Calculated properties

La₃NbO₇ (#63), -1.2% biaxial strain in the (001) plane
functional: DFT-r2SCAN
volume: 14.7 Å^3/atom
measured: unstrained La3NbO7 (Cmcm): volume = 15.01 Å³/atom (diffraction)

cobalt sulfoantimonide (#198), -0.5% uniaxial strain along [001]
functional: DFT (LDA)
calculated energy band gap: 0.50 eV
measured: unstrained CoSbS (Pbca): band gap = 0.62 eV (single crystal, 10 K, absorption edge in optical conductivity)

titanium(IV) oxide (#62)
functional: DFT-PBE
calculated energy band gap: 2.92 eV
measured: TiO2 (anatase, I41/amd): band gap = 3.2 eV (bulk value)

β-indium sesquiselenide
functional: DFT (LDA)
remark: doubtful
mean density of states in a window of roughly ±0.2 eV centred on EF: 0.126 states/eV per atom